Computed values

When Al0.5In0.5P (alloy, F-43m) is measured, the smallest direct gap is 2.69 eV (film, 5 K). InAlP2 (space group P3m1) (+2% biaxial strain in the (11-20) plane, other dimensions held) was studied in GGA-PBEsol, where its theoretical electronic band gap equals 1.22 eV. Within GGA-PBE, GaInPSb (space group Pmm2, No. 25) (+2% (001) biaxial strain, out-of-plane dimension fixed) is found to have a theoretical electronic band gap of 0.00 eV. Within GGA-PBEsol, RhNi<sub>5</sub>Al<sub>6</sub> (space group P4/mmm, No. 123) is found to have a calculated density of 6.446 g/cm3, a ⟨d<sub>NN</sub>⟩ of 2.490 angstrom, a lattice parameter along the a axis of 2.885 angstrom, a lattice parameter c of 17.28 angstrom and a ⟨d⟩ from the Ni site to its 8 NNs of 2.485 angstrom. Within r2SCAN+SOC, B2 TiRu is found to have an elastic stiffness constant C<sub>44</sub> of 92.01 GPa, a VRH Poisson's ratio of 0.282, an isotropic aggregate V<sub>P</sub> of 6.693 km/s, a v<sub>t</sub> (polycrystal) of 3.686 km/s and an elastic-constant Debye temperature T<sub>D</sub> of 502.4 K. V<sub>9</sub>Mn<sub>3</sub>B<sub>8</sub> (space group P2/m, No. 10) was studied in GGA-PBE, where its largest local spin magnetic moment μ<sub>spin</sub> equals 0.000 Bohr magnetons. Within r²SCAN, InCu<sub>2</sub> (space group P-3m1, No. 164) (in the AgCu<sub>2</sub> lattice) is found to have a mean density of states in a window of roughly ±0.2 eV centred on E<sub>F</sub> of 0.284 states/eV per atom. BeZn2 (space group Amm2) was studied in r2SCAN+rVV10 (remark: doubtful: it includes the strain energy of another functional's geometry), where its ΔH<sub>f</sub> equals 0.15 eV atom⁻¹. Mg3ZnO4 (space group P4/mmm) was studied in GGA-PBE, where its volume per atom equals 9.9 A^3/atom. Within rSCAN, NbMoN<sub>2</sub> (space group P-6m2, No. 187) is found to have a mean density of states in a window of roughly ±0.2 eV centred on E<sub>F</sub> of 0.390 states/eV per atom. Within r2SCAN+D3(BJ)-ATM, AgGaSSe (space group P3m1, No. 156) is found to have a mean density of states in a window of roughly ±0.2 eV centred on E<sub>F</sub> of 0.534 states/eV per atom. Within RPBE, Co<sub>2</sub>CuIn (space group P3m1, No. 156) (remark: doubtful: it includes the strain energy of another functional's geometry) is found to have a ΔH<sub>f</sub> of 0.36 eV atom⁻¹. InGa<sub>2</sub>AlSb<sub>4</sub> (space group Pmm2, No. 25) (biaxially strained by -0.8% in the (001) plane) was studied in PET-OMAD-S (machine-learned potential), where its volume per atom equals 29.9 A^3/atom. GeSiO4 (space group P21) (+3% uniaxial strain along [100], other dimensions held) was studied in GGA-PBEsol, where its m<sub>h</sub>* (harmonic average over directions) equals 2.748 m0, its ΔE vs. the undeformed cell equals 1.520 meV per atom and its axial stress under uniaxial loading (tensile positive) equals 1.476 GPa. Ag<sub>2</sub>InGaS<sub>4</sub> (space group I-4, No. 82) was studied in PET-MAD-S 1.6+D3(BJ) (machine-learned potential), where its elastic stiffness constant C<sub>44</sub> equals 18.42 GPa, its VRH Poisson's ratio equals 0.390, its isotropic aggregate V<sub>P</sub> equals 4.092 km/s, its v<sub>t</sub> (polycrystal) equals 1.736 km/s and its elastic-constant Debye temperature T<sub>D</sub> equals 206.6 K. Within vdW-DF-cx, SnPb<sub>4</sub>Ge<sub>5</sub> (space group Imm2, No. 44) (remark: doubtful: it includes the strain energy of another functional's geometry) is found to have a ΔH<sub>f</sub> of 0.24 eV atom⁻¹. Within GFN1-xTB (tight binding), B1 TiC (biaxially strained by +0.75% in the (001) plane) (remark: without LO-TO splitting) is found to have a highest-frequency Γ mode without LO–TO splitting of 397 cm-1. Ba<sub>2</sub>AlTaO<sub>6</sub> (space group P4/mmm, No. 123) (biaxially strained by +2% in the (100) plane) was studied in GGA-PBEsol, where its ΔE vs. the undeformed cell equals 9.297 meV per atom and its average in-plane stress (tensile positive) equals 5.912 GPa. Within GGA-PBEsol, AgAuSe (space group Fddd, No. 70) (in the AgAuTe lattice) is found to have a ⟨d<sub>NN</sub>⟩ of 2.605 angstrom and a ⟨d⟩ from the Se site to its 6 NNs of 2.781 angstrom. Pb<sub>8</sub>S<sub>3</sub>Se<sub>5</sub> (space group Pm, No. 6) (biaxially strained by -0.8% in the (001) plane) was studied in rev-vdW-DF2, where its lattice parameter along the a axis equals 4.271 angstrom, its b-axis length equals 8.541 angstrom, its lattice parameter c equals 12.23 angstrom, its calculated density equals 7.998 g/cm3, its ⟨d<sub>NN</sub>⟩ equals 3.002 angstrom and its minimum distance from Pb to its nearest neighbors equals 2.977 angstrom. Within r²SCAN, Na<sub>6</sub>BiAs (space group P4/mmm, No. 123) (remark: doubtful: the result may have an error that comes from the set-up or the analysis) is found to have an elastic stiffness constant C<sub>44</sub> of 28.90 GPa, a VRH Poisson's ratio of 0.214, an isotropic aggregate V<sub>P</sub> of 3.690 km/s, a v<sub>t</sub> (polycrystal) of 2.227 km/s and an elastic-constant Debye temperature T<sub>D</sub> of 251.8 K. Hf4N3 (space group I4/mmm) (-0.75% uniaxial strain along [001]) was studied in GGA-PBEsol, where its theoretical electronic band gap equals 0.00 eV. Within PET-OMat-S (machine-learned potential), RhCo (space group Pm-3m, No. 221) (remark: not the ground state) is found to have a volume per atom of 13.0 A^3/atom. Within Stillinger-Weber (force field), HgZnSe<sub>2</sub> (space group P6<sub>3</sub>mc, No. 186) is found to have a volume per atom of 25.3 A^3/atom. CrFeAs2 (space group P-3m1) (+1.5% biaxial strain in the (0001) plane, other dimensions held) was studied in WC, where its mean density of states in a window of roughly ±0.2 eV centred on E<sub>F</sub> equals 0.694 states/eV per atom, its ⟨v<sub>F</sub>⟩ equals 3.199 10⁵ m/s, its spin polarisation in the vicinity of the Fermi level equals 46.71 % and its largest local spin magnetic moment μ<sub>spin</sub> equals 2.552 Bohr magnetons. When Li2CdGeS4 (Pmn21) is measured, the optical gap is 3.15 eV (powder, direct, diffuse reflectance). Within DFT-LDA, wurtzite-stannite Li<sub>2</sub>CdGeS<sub>4</sub> is found to have a theoretical electronic band gap of 2.12 eV. Within PBE0, GaAl6P7 (space group Cm) (-2% biaxial strain in the (010) plane) is found to have a theoretical minimum vertical band gap of 3.027 eV. Sn<sub>3</sub>N<sub>4</sub> (space group P31c, No. 159) was studied in PBE+D3 (remark: doubtful: it includes the strain energy of another functional's geometry), where its ΔH<sub>f</sub> equals 0.27 eV atom⁻¹. Within r²SCAN, HfSn<sub>3</sub>O<sub>8</sub> (space group I-42m, No. 121) (pressurized to 2.5 GPa) is found to have a lattice parameter along the a axis of 5.026 angstrom, a lattice parameter c of 10.63 angstrom, a calculated density of 8.191 g/cm3, a ⟨d<sub>NN</sub>⟩ of 2.013 angstrom, a minimum distance from Sn to its nearest neighbors of 1.975 angstrom and a maximum first-shell Sn–neighbour separation r<sub>max</sub> of 2.034 angstrom. FeCoNi2 (space group Pmma) (-1.6% biaxial strain in the (001) plane) was studied in GGA-PBE, where its mean density of states in a window of roughly ±0.2 eV centred on E<sub>F</sub> equals 0.683 states/eV per atom, its spin polarisation in the vicinity of the Fermi level equals -49.70 % and its largest local spin magnetic moment μ<sub>spin</sub> equals 2.699 Bohr magnetons. TiMo<sub>3</sub>Co<sub>8</sub> (space group P-4m2, No. 115) (biaxially strained by +2% in the (001) plane) was studied in GGA-PBE, where its mean density of states in a window of roughly ±0.4 eV centred on E<sub>F</sub> equals 1.587 states/eV per atom, its spin polarisation in the vicinity of the Fermi level equals -14.80 % and its largest local spin magnetic moment μ<sub>spin</sub> equals 0.658 Bohr magnetons. Ag<sub>6</sub>InSn (space group P4/mmm, No. 123) (biaxially strained by +1% in the (001) plane) was studied in DFT-LDA, where its mean density of states in a window of roughly ±0.2 eV centred on E<sub>F</sub> equals 0.304 states/eV per atom, its ΔE vs. the undeformed cell equals 0.716 meV per atom and its average in-plane stress (tensile positive) equals 0.595 GPa. Within GGA-PBE, MnAl<sub>2</sub>Te<sub>4</sub> (space group Fmm2, No. 42) (biaxially strained by -2.4% in the (001) plane) is found to have a net magnetic moment μ of 0.00 μ_B/atom.